1. Ba2BiNbO6 in P4/mmm: PBE cell volume per atom 16.3 Å³/atom
2. HfSiO$_4$ in F$\bar{4}$3m, No. 216: PBE wavenumber of the lowest-lying optical phonon at the Brillouin zone centre (negative if imaginary) 51.93 cm⁻¹, mean electronic dielectric constant ε$_∞$ 2.233, directionally averaged long-wavelength refractive index 1.494, Δn (n$_e$ − n$_o$) 0.000 [measured: HfSiO4 (phase not stated): electronic permittivity 3.8]
3. Cu2SnS3 in Cc: PBEsol calculated band gap E$_g$ 0.00 eV
4. LiScO2 in P41212: MACE-MPA-0 (machine-learned potential) wavenumber of the lowest-lying optical phonon at the Brillouin zone centre (negative if imaginary) 35.12 cm⁻¹
5. SrCu$_2$O$_3$ in Cmmm, No. 65, (001) biaxial strain, ε$_∥$ = -3%, ε$_⊥$ = 0: PBE N(E) within ~0.2 eV of E$_F$ 0.300 states/eV per atom, energy relative to the unstrained structure 36.54 meV/atom
6. LaLuO$_3$ in R$\bar{3}$c, No. 167: PBEsol cell length a 5.940 Å, c-axis lattice parameter 14.26 Å, D$_{calc}$ 8.275 g/cm3, nearest-neighbor distance averaged over all atoms 2.213 Å, distance from lanthanum to the closest atom in its first coordination shell 2.308 Å, longest La bond length in the first coordination shell 2.308 Å
7. Al2TaPO8 in P2: r2SCAN+rVV10 calculated minimum direct energy gap 4.099 eV
8. zinc-blende GaAs in F-43m, +3% shear strain between [110] and [001]: PBEsol direction-averaged hole mass m$_h$ (harmonic mean) 0.064 m0, energy relative to the unstrained structure 3.518 meV/atom, shear stress τ 1.651 GPa [measured: unstrained GaAs (F-43m): hole mass 0.5 m_e (averaged)]
9. Ba$_3$SrHf$_2$O$_8$ in Amm2, No. 38: rSCAN (remark: doubtful: it includes the strain energy of another functional's geometry) heat of formation -3.40 eV atom⁻¹
10. PbFe$_2$SnO$_6$ in R3, No. 146: PBE cell volume per atom 12.4 Å³/atom
11. TiCu3O4 in P2/m, at 1.5 GPa: HSE06 net magnetization 0.12 μB/atom
12. SiGeO4 in F-43m: rigid-ion Morse (force field) cell volume per atom 18.9 Å³/atom
13. Ti4CN3 in Cmmm, +1% biaxial strain in the (100) plane: PBE cell volume per atom 9.9 Å³/atom
14. ordered Zr$_{0.25}$Ti$_{0.75}$Si$_2$ in Amm2, No. 38, +0.75% strain applied along the [100] axis: PET-MAD-S 1.6 (machine-learned potential) cell volume per atom 14.9 Å³/atom
15. M'-LuTaO$_4$, -1% strain applied along the [010] axis: PBEsol cell length a 5.068 Å, b 5.331 Å, c-axis lattice parameter 5.244 Å, D$_{calc}$ 9.908 g/cm3, nearest-neighbor distance averaged over all atoms 1.972 Å, distance from lutetium to the closest atom in its first coordination shell 2.248 Å [measured: LuTaO4 (M'-type fergusonite, P2/a, P2/c): a = 5.237, b = 5.424, c = 5.058 Å (ceramic, P2/a setting, powder XRD, on the paper's own axes); unstrained LuTaO4 (phase not stated): density 9.75 g/cm³]
16. Pb$_2$HfZrO$_6$ in R3m, No. 160: PBE cell volume per atom 14.8 Å³/atom
17. ZrTaC$_2$ in P4/mmm, No. 123, +6.75% [001]/[110] shear strain: PBE N(E) within ~0.2 eV of E$_F$ 0.286 states/eV per atom, mean Fermi velocity ⟨v$_F$⟩ 7.358 10⁵ m/s, energy relative to the unstrained structure 29.49 meV/atom, shear stress τ 11.90 GPa
18. BaPbZr$_2$O$_6$ in P4/mmm, No. 123: PBEsol cell volume per atom 14.5 Å³/atom
19. ordered Ga$_{1.5}$Al$_{0.5}$O$_3$ in Cm, No. 8, (001) biaxial strain, ε = -1%: SevenNet-l3i5 (machine-learned potential) cell volume per atom 10.4 Å³/atom
20. HfSn$_3$O$_8$ in I$\bar{4}$2m, No. 121: GLLB-SC conduction-band effective mass 0.29 m0
21. Tl2SnGeCl6 in Pm: PBEsol heat of formation -0.97 eV atom⁻¹
22. LiBiO$_3$ in R$\bar{3}$c, No. 167: mBJ calculated minimum direct energy gap 1.331 eV [measured: LiBiO3 (Pccn): optical gap 1.63 eV (diffuse reflectance)]
23. NaLiIr2O4 in P2/m: MACE-MPA-0 (machine-learned potential) wavenumber of the lowest-lying optical phonon at the Brillouin zone centre (negative if imaginary) 72.22 cm⁻¹
24. CsSc$_3$Au$_2$Te$_6$ in C2/m, No. 12, +0.75% strain applied along the [010] axis: LDA longest Sc bond length in the first coordination shell 2.947 Å, average transverse strain -0.171 %